HSE06 run on Ag₆ZnGa (space group P4/mmm) finished: volume = 17.1 Å³ per atom
rVV10 run on C₄H₅BrN₂O (space group P-1), -2% equibiaxial strain in (001) finished: volume = 10.6 Å³ per atom; vs expt.: unstrained C4H5BrN2O (P-1): volume = 11.53 Å³/atom (293 K, diffraction)
rev-vdW-DF2 run on HfMo₃Se₂Te₆ (space group P3m1), uniaxial [0001] strain of +2.4% finished: volume = 25.8 Å³ per atom
MACE-MPA-0 (machine-learned potential) run on PtNi₂Si₄ (space group R-3m) finished: volume = 13.9 Å³ per atom